Computed values

HISS run on W4Mn (I4/m, tetragonal) finished: net magnetic moment μ = 0.57 μ_B/atom
WC run on Bi2Al4O9 (Pbam, orthorhombic), Zn substitutional on Bi (Zn_Bi), 1/4 substitution finished: total magnetic moment per cell = 0.975 μ_B, largest atomic spin magnetic moment = 0.169 μ_B
HSE06 run on MgCdHgS3 (Imm2, orthorhombic) finished: electron effective mass = 0.18 m₀
r2SCAN run on LuBiO4 (P2/c), (001) surface, 8.1 Å film (remark: doubtful: it includes the strain energy of another functional's geometry) finished: γ_surf = 1.19 J m⁻²
HSE06 run on Zr3Ti3NbN7 (Cm), H substituting for N (site 1 of 7), 1 in 21 finished: energy of substitution = 2.50 eV
r2SCAN run on (100)-oriented SrCuSeF surface (P4/nmm, tetragonal), t_film = 8.0 Å finished: CBM depth below vacuum = 2.20 eV
HSE06 run on ScPt5Pd2 (C2/m), Au substituting for Pt (next to 8 Pt and 4 Sc), 1 in 20 finished: DOS within ~0.4 eV of E_F = 0.676 states/eV per atom
r2SCAN run on (110)-oriented MgPtAs surface (F-43m, cubic), t_film = 6.4 Å (remark: doubtful) finished: DOS within ~0.2 eV of E_F = 0.482 states/eV per atom
optPBE-vdW run on (100)-oriented CdSnZn2Te4 surface (C2/m, monoclinic), t_film = 20.5 Å finished: work function φ = 4.69 eV
r2SCAN run on Bi2SiO5 (Cmc21, orthorhombic), Se substitutional on O (Se_O) (1-fold site), 1/20 substitution finished: a = 16.00 Å, b lattice parameter = 5.594 Å, lattice parameter c = 5.365 Å, average distance from the impurity site to its closest neighbour = 2.192 Å, change in cell volume per atom = 6.797 %
r2SCAN run on CaPdRuGe2 (I-4m2, tetragonal), In substitutional on Pd (In_Pd), 1/5 substitution finished: energy of substitution = 2.38 eV
r2SCAN run on CaMg5Sc4 (P4/mmm), neutral Sc vacancy (next to 8 Mg and 6 Sc), 40-atom cell finished: avg. 1NN radial relaxation around the defect (+ outward, − inward) = -0.078 Å, maximum host-atom displacement = 0.207 Å
r2SCAN run on (010)-oriented Zr6C5O surface (C2/m, monoclinic), t_film = 14.8 Å finished: DOS within ~0.2 eV of E_F = 0.341 states/eV per atom
BEEF-vdW run on (110)-oriented Fe4NiAl5 surface (P4/mmm, tetragonal), t_film = 8.1 Å (remark: doubtful: it includes the strain energy of another functional's geometry) finished: γ_surf = 1.98 J m⁻²
HSE06 run on (100)-oriented CePd2Si2 surface (I4/mmm, tetragonal), t_film = 4.1 Å finished: DOS within ~0.2 eV of E_F = 0.559 states/eV per atom, spin polarisation near the Fermi level = -13.10 %, largest atomic spin magnetic moment = 0.994 μ_B
rev-vdW-DF2 run on Cu2BiO4 (C2/c, monoclinic), Pb substitutional on Bi (Pb_Bi), 1/4 substitution finished: DOS within ~0.4 eV of E_F = 0.454 states/eV per atom, total magnetic moment per cell = 0.002 μ_B, largest atomic spin magnetic moment = 0.000 μ_B
MACE-MPA-0 (machine-learned potential) run on Ba2CaFeO6 (Fm-3m, cubic) finished: polycrystalline longitudinal sound velocity = 5.330 km s⁻¹, transverse sound velocity v_t of the polycrystalline aggregate = 2.845 km s⁻¹, θ_D from elastic constants = 387.9 K
r2SCAN+SOC run on Zr3Pt2AuAl3 (P31m, trigonal), neutral Au-on-Al antisite (Au_Al), simulation box of 54 atoms finished: DOS within ~0.4 eV of E_F = 0.508 states/eV per atom
r2SCAN run on Ba2Sr3SnS6 (C2) finished: V/N = 29.2 Å³ per atom
HSE06 run on (010)-oriented Y3CoTe surface (P21/m, monoclinic), t_film = 9.7 Å finished: DOS within ~0.2 eV of E_F = 0.565 states/eV per atom
MS-B86bl run on Sr4IrPd (C2/c, monoclinic) (remark: doubtful: it includes the strain energy of another functional's geometry) finished: formation enthalpy = -0.14 eV per atom
r2SCAN run on (001)-oriented CaMgGe surface (Pnma, orthorhombic), t_film = 4.1 Å finished: CBM depth below vacuum = 2.08 eV
PBEsol+SOC run on Y4AlSiNO8 (P21/c, monoclinic), S substitutional on N (S_N), 1/4 substitution finished: total magnetic moment per cell = 1 μ_B, largest atomic spin magnetic moment = 0.108 μ_B, largest single-atom μ_orb (magnitude) = 0.002 μ_B
HSE12 run on TaNbN (P21/m, monoclinic) finished: computed energy gap = 0.00 eV
r2SCAN run on (11-20)-oriented Ba2SrZn2Ga2 surface (R-3m, rhombohedral), t_film = 4.5 Å finished: DOS within ~0.2 eV of E_F = 0.913 states/eV per atom
HSE06 run on NaLi2MoF6 (R-3, rhombohedral), Br substitutional on F (Br_F), 1/24 substitution finished: a = 5.367 Å, lattice parameter c = 15.04 Å, mean dopant-site bond length (CN = 4) = 2.678 Å, change in cell volume per atom = 3.986 %
mBEEF run on ScAuIn5 (P4/mmm, tetragonal), neutral In-site vacancy (V_In) (12-fold site), 28-atom cell, μ_i = μ_i(pure element) (remark: doubtful: it includes the strain energy of another functional's geometry) finished: defect formation enthalpy ΔH_f = 0.17 eV
vdW-DF2 run on NbCo4Pt (F-43m, cubic) finished: DOS within ~0.4 eV of E_F = 1.487 states/eV per atom, spin polarisation near the Fermi level = -54.27 %, largest atomic spin magnetic moment = 1.131 μ_B
LAK run on (100)-oriented NaBGeO4 surface (I-4, tetragonal), t_film = 4.8 Å (remark: doubtful: it includes the strain energy of another functional's geometry) finished: γ_surf = 0.63 J m⁻²
PBEsol run on K2PbSnAs2 (P3m1), (11-20) surface, 6.3 Å film finished: γ_surf = 0.39 J m⁻²
r2SCAN run on NdSF (P4/nmm, tetragonal) finished: V/N = 17.8 Å³ per atom; vs experimental value: volume = 17.88 Å³/atom (diffraction)
HSE06 run on KYRuH6 (F-43m, cubic), Sr substitutional on K (Sr_K), 1/8 substitution (remark: doubtful: it includes the strain energy of another functional's geometry) finished: energy of substitution = -0.89 eV